Calculated properties

PbGeO3 (space group Cm) / DFT-LDA / lattice constant a: 13.64 Å / lattice constant b: 2.957 Å / lattice constant c: 7.231 Å / density: 7.613 g/cm³ / mean distance to the nearest neighbour: 1.907 Å / β of the conventional cell: 101.3 °; vs lab value: PbGeO3 (phase not stated): density 6.54 g/cm³ (single crystal)
Ge$_2$Si (space group #156), Ga$_{\mathrm{Si}}$ defect (next to 4 Si), with 25% gallium / GGA-PBEsol / lattice constant a: 3.971 Å / lattice constant c: 19.64 Å / mean distance from the doped site to its 4 nearest neighbours: 2.446 Å / change in volume per atom: 1.812 %
ZrCuSiAs (space group P4/nmm) / GGA-PBEsol / lattice constant a: 3.641 Å / lattice constant c: 9.501 Å; vs lab value: a = 3.674, c = 9.571 Å
CoF$_6$FeNa$_2$ (space group #12) / DFT-LDA / lattice constant a: 10.04 Å / lattice constant b: 2.886 Å / lattice constant c: 7.286 Å